Simulation summary

RbPtTl3Pb in Pmm2; HSE06; crystal density: 8.51 g/cm^3; decomposition energy (negative if stable): 59 meV/atom
thorite (ThSiO4); r2SCAN0; calculated direct band gap: 8.31 eV; crystal density: 6.74 g/cm^3; decomposition energy (negative if stable): -26 meV/atom [measured: density = 6.7 g/cm³ (tetragonal, 298 K)]
SrFe2Si2O8 in P-3; r2SCAN+U; enthalpy of formation: -2.6 eV atom⁻¹
Li2CoO3 in Fddd; r2SCAN+U; net magnetic moment μ: 0.0 μB/atom
LiCeSn in P63mc; r²SCAN; net magnetic moment μ: 0.0 μB/atom
PdF2 in I41/amd; r²SCAN; bulk modulus: 61 GPa
KNa5Bi2 in P4/mmm; derived from the RPA on formation and cohesion (on PBEsol's orbitals); ΔEf per Na atom (RPA): -0.76 eV
InTeI in P21/c; PBE; net magnetic moment μ: 0.0 μB/atom
Be2Cr3F13 in R-3m; r2SCAN+U; crystal density: 2.03 g/cm^3; decomposition energy (negative if stable): 29 meV/atom
K2NiP2 in Cmcm; r²SCAN; highest magnetic moment on any atom: 0.19 μB; Js: 0.06 T; spin polarization ratio at the Fermi energy (absolute value): 51 %; energy change from FM to the most stable non-FM ordering: 11.5 meV per magnetic atom
Ruddlesden-Popper Sr2TiO4; PBE; net magnetic moment μ: 0.0 μB/atom
MnBeAs in Pnma; r2SCAN+rVV10; crystal density: 5.65 g/cm^3; decomposition energy (negative if stable): 231 meV/atom; energy of cohesion: 3.57 eV atom⁻¹; DOS at the Fermi level: 0.25 per eV per atom
BaMn2Ge2 in I4/mmm; r²SCAN; energy released on N2 uptake: 2.07 eV per molecule; first-step N2 uptake by mass: 4.8 %
α-Ta3Ge; r²SCAN; crystal density: 14.79 g/cm^3; decomposition energy (negative if stable): 19 meV/atom; energy of cohesion: 7.25 eV atom⁻¹; DOS at the Fermi level: 0.61 per eV per atom [measured: density = 14.83 g/cm³ (Fe3P type, X-ray density, X-ray powder diffraction)]
NaPrMn2Se4 in Imma; r²SCAN; enthalpy of formation: -1.4 eV atom⁻¹
Lu3IrAu2In3 in P-62m, no spin; r²SCAN; enthalpy of formation: -0.8 eV atom⁻¹
NaLaMn2O6 in Imma; PBE; crystal density: 4.99 g/cm^3; decomposition energy (negative if stable): 262 meV/atom; energy of cohesion: 5.11 eV atom⁻¹; DOS at the Fermi level: 0.16 per eV per atom
CrO(OH) in Pmn21; HSE06; calculated direct band gap: 4.59 eV
Na2MnF5 in C2/c; r2SCAN+U; net magnetic moment μ: 0.0 μB/atom
TaSCl3 in Pc; r2SCAN+rVV10; enthalpy of formation: -1.5 eV atom⁻¹
Fe2CrVO6 in R3; r2SCAN+U; highest magnetic moment on any atom: 3.89 μB; Js: 0.00 T; energy change from FM to the most stable non-FM ordering: -160 meV per magnetic atom
Fe3Ir3Ga2 in P4/nmm; r²SCAN; net magnetic moment μ: 1.2 μB/atom
Li4SiO4 in C2; r²SCAN; net magnetic moment μ: 0.0 μB/atom
NaBiO2 in Fdd2; r2SCAN+rVV10; atomic volume: 15 Å3/atom [measured: NaBiO2 (C2/c): volume = 15.60 Å³/atom (diffraction)]